TiCo (Pm-3m) (under biaxial strain of +2% in the (110) plane) was studied in HSE06, where its density of states N(E) averaged over approximately EF ± 0.2 eV equals 0.297 states/eV per atom, its spin polarization near the Fermi level equals 59.73 % and its largest on-site spin moment equals 1.644 Bohr magnetons.
C8H10 (P2_1/c) (at p = 4 GPa) was studied in r2SCAN+D3(BJ), where its cell volume per atom equals 6.9 A^3/atom. In experiments on C8H10 (P21/c) at ambient pressure, the volume is 9.18 Å³/atom (160 K, diffraction).
Fe3Al (Fm-3m) (uniaxially strained by +0.75% along [110]) was studied in HSE06, where its density of states N(E) averaged over approximately EF ± 0.2 eV equals 0.360 states/eV per atom, its spin polarization near the Fermi level equals -33.55 % and its largest on-site spin moment equals 2.898 Bohr magnetons. Measurements on unstrained Fe3Al (ordered bcc, Fm-3m) find an ordered moment of 2.14 μB (for Fe, Fe site with eight Fe neighbours).
Cs2Tl3I2Br3 (C2/m) was studied in LDA, where its harmonic mean of the directional hole effective masses equals 0.697 m_0.